compound & space group & case & measured & method & result \\
\hline
ZrTaNb4N6 & C2/m & - & - & PET-OMat-S (machine-learned potential) & Hill shear modulus 101.8 GPa; Young's modulus E in the Hill approximation 271.8 GPa; VRH Poisson's ratio 0.336; aggregate compressional wave velocity V_P 6.769 km s⁻¹; v_t (polycrystal) 3.365 km s⁻¹; elastic-constant Debye temperature T_D 502.4 K \\
Y-Zr-Al compound Y2Zr3Al3 & Amm2 & - & - & SevenNet-0 (machine-learned potential) & Hill shear modulus 13.58 GPa; Young's modulus E in the Hill approximation 38.15 GPa \\
Ag-Zn compound AgZn & Pm-3m & same cell size and shape as MnZn & - & PET-OMat-S (machine-learned potential) & Hill shear modulus 48.57 GPa; Young's modulus E in the Hill approximation 135.2 GPa; second-order elastic constant C11 223.8 GPa; second-order elastic constant C12 199.2 GPa; second-order elastic constant C44 109.7 GPa; VRH Poisson's ratio 0.391 \\
Cs2BiSbO4 & P1 & - & - & MACE-MPA-0+D3(BJ) (machine-learned potential) & Hill shear modulus 12.09 GPa; Young's modulus E in the Hill approximation 31.05 GPa; Γ-point frequency of the computational cell's topmost phonon branch 578.8 cm^-1; total energy minus that of the C2 configuration in which 100% of pairs are unlike 0.949 meV per atom; VRH Poisson's ratio 0.284; aggregate compressional wave velocity V_P 2.636 km s⁻¹ \\
sodium silver bromide NaAg4Br5 & C2/m & - & - & MACE-MPA-0 (machine-learned potential) & Hill shear modulus 8.79 GPa; Young's modulus E in the Hill approximation 24.29 GPa \\
vacancy-ordered double perovskite K2SnBr6 & Fm-3m & - & - & PET-OMat-S+D3(BJ) (machine-learned potential) & Hill shear modulus 7.20 GPa; Young's modulus E in the Hill approximation 18.66 GPa; second-order elastic constant C11 21.30 GPa; second-order elastic constant C12 12.24 GPa; second-order elastic constant C44 9.81 GPa; VRH Poisson's ratio 0.296 \\
zirconium carbide ZrC & F-43m & same cell size and shape as SnC & unstrained ZrC (Fm-3m): Young's modulus 400 GPa (298 K); unstrained ZrC (cubic, Fm-3m): shear modulus 170 GPa (polycrystal, 293 K) & r2SCAN+rVV10 & Hill shear modulus 38.24 GPa; Young's modulus E in the Hill approximation 106.7 GPa; second-order elastic constant C11 195.5 GPa; second-order elastic constant C12 154.7 GPa; second-order elastic constant C44 58.19 GPa \\
CuPt-ordered InP0.5As0.5 & R3m & - & - & PBEsol & Hill shear modulus 28.60 GPa; Young's modulus E in the Hill approximation 73.99 GPa; second-order elastic constant C11 104.2 GPa; second-order elastic constant C12 41.93 GPa; second-order elastic constant C13 33.48 GPa; second-order elastic constant C33 111.0 GPa \\
ordered Hf0.5Zr0.5S2 & I-4m2 & - & - & r2SCAN & Hill shear modulus 34.34 GPa; Young's modulus E in the Hill approximation 86.25 GPa; second-order elastic constant C11 202.6 GPa; second-order elastic constant C12 43.41 GPa; second-order elastic constant C13 29.66 GPa \\
PtS2 & P-3m1 & - & - & PBE+D3(BJ) & Hill shear modulus 49.18 GPa; Young's modulus E in the Hill approximation 116.3 GPa; second-order elastic constant C11 231.1 GPa; second-order elastic constant C12 65.16 GPa; second-order elastic constant C13 31.60 GPa; second-order elastic constant C33 38.41 GPa \\
NbRu2 & Fd-3m & - & - & PET-MAD-S 1.6 (machine-learned potential) & Hill shear modulus 81.28 GPa; Young's modulus E in the Hill approximation 219.9 GPa; second-order elastic constant C11 344.6 GPa; second-order elastic constant C12 201.8 GPa; second-order elastic constant C44 88.64 GPa \\
zinc-blende BP & F-43m & - & shear modulus 136 GPa, Young's modulus 362 GPa (polycrystal, nanoindentation), C11 315 GPa (zincblende), C12 100 GPa (zincblende, 298 K, Brillouin scattering), C44 160 GPa (293 K) & GFN1-xTB (tight binding) & Hill shear modulus 135.0 GPa; Young's modulus E in the Hill approximation 317.3 GPa; second-order elastic constant C11 304.5 GPa; second-order elastic constant C12 92.03 GPa; second-order elastic constant C44 158.4 GPa \\